First-principles data

trigonal S2 Se4 Sn2 Ti1 (space group P3m1); r2SCAN+D3(BJ); cell volume per atom: 23.9 Å³/atom
hexagonal O4 Si1 Sn1 (space group P6₃); GGA-PBEsol; cell volume per atom: 19.2 Å³/atom
rocksalt BaTe; r²SCAN; cell volume per atom: 44.0 Å³/atom [experiment: volume 42.62 Å³/atom (diffraction)]
cubic Ag1 Co1 Ga1 Zn1 (space group F4̄3m); MACE-MPA-0 (machine-learned potential); cell volume per atom: 14.2 Å³/atom
ZrPd (space group Cmcm); PET-OMAD-S (machine-learned potential); cell volume per atom: 18.5 Å³/atom
TaTiNb4Si4 (space group P4/m); r²SCAN; cell volume per atom: 15.7 Å³/atom
rhombohedral Mg1 Rh5 (space group R32); r2SCAN+SOC; cell volume per atom: 14.0 Å³/atom
GdIr3Pt2 (space group P6/mmm); TM; cell volume per atom: 17.3 Å³/atom
tetragonal Sc1 Zr4 (space group I4/m); TM; cell volume per atom: 23.0 Å³/atom
monoclinic Cs1 In1 Se2 (space group C2/c); PET-MAD-S 1.6 (machine-learned potential); cell volume per atom: 37.9 Å³/atom
monoclinic As3 Cu2 P1 Y2 Zn2 (space group Cm), -1% biaxial strain parallel to (001); r²SCAN; cell volume per atom: 18.8 Å³/atom
orthorhombic Ni5 Zr1 (space group Cmmm), +0.8% axial strain in the [010] direction; HISS; cell volume per atom: 11.9 Å³/atom
B4AlSb3As2 (space group Imm2); SevenNet-0 (machine-learned potential); cell volume per atom: 18.2 Å³/atom
tetragonal Se1 Sn1 Te3 Zn3 (space group P4/mmm); HSE; cell volume per atom: 24.9 Å³/atom
orthorhombic Al3 C2 Ga1 O2 (space group Fmm2), +1.6% axial strain in the [010] direction; SCAN+rVV10; cell volume per atom: 11.4 Å³/atom
tetragonal Cr1 Mn2 Ni1 (space group P4/mmm); r²SCAN (remark: doubtful); cell volume per atom: 13.1 Å³/atom
tetragonal Hf5 Hg1 (space group P4/mmm); MS2; cell volume per atom: 21.1 Å³/atom
In3AlAs2Sb2 (space group P3m1), +2% uniaxial strain along [0001]; GGA-PBEsol; cell volume per atom: 30.2 Å³/atom
monoclinic As3 In4 P1 (space group Cm); r²SCAN; cell volume per atom: 27.8 Å³/atom
tetragonal Ag1 Au2 La1 (space group I4/mmm); vdW-DF-C09; cell volume per atom: 21.1 Å³/atom
orthorhombic Mg2 O1 S1 (space group Pmmn); GGA-PBEsol; cell volume per atom: 13.8 Å³/atom
hexagonal Al3 Pt1 Sn2 Y3 (space group P6̄2m); optB88-vdW; cell volume per atom: 22.1 Å³/atom
rhombohedral KNbO3 (space group R3m), -1% biaxial strain in the (11-20) plane; r2SCAN+D3(BJ); cell volume per atom: 12.7 Å³/atom [experiment: unstrained KNbO3 (P4mm): volume 12.98 Å³/atom (diffraction)]
EuGe2-type CaSi₂; PET-OMAD-S (machine-learned potential); cell volume per atom: 20.7 Å³/atom [experiment: volume 22.25 Å³/atom (diffraction)]
NbWO4 (space group P-421m); DFT-LDA; cell volume per atom: 11.2 Å³/atom
trigonal Cu2 Ga2 Sc1 Y1 (space group P3̄m1), under an applied pressure of 3 GPa; DFT-LDA; cell volume per atom: 16.3 Å³/atom
Y2S2BrI (space group Pmm2); rVV10; cell volume per atom: 31.6 Å³/atom
trigonal In1 K1 O8 W2 (space group P3̄m1); GGA-PBEsol; cell volume per atom: 17.9 Å³/atom [experiment: In1 K1 O8 W2 (P-3c1): volume 17.56 Å³/atom (diffraction)]
Mo2ReSSe5 (space group Cm); r2SCAN+rVV10; cell volume per atom: 20.0 Å³/atom
tetragonal Ag2 B1 In1 S4 (space group I4̄), +1% biaxial strain parallel to (001); rMS-RPBEl; cell volume per atom: 20.8 Å³/atom
tetragonal Au1 Li1 (space group P4/mmm), 3/3 SL; r²SCAN; cell volume per atom: 16.9 Å³/atom
tetragonal Cu1 O4 Pb2 (space group I4/mmm); HSE; cell volume per atom: 13.1 Å³/atom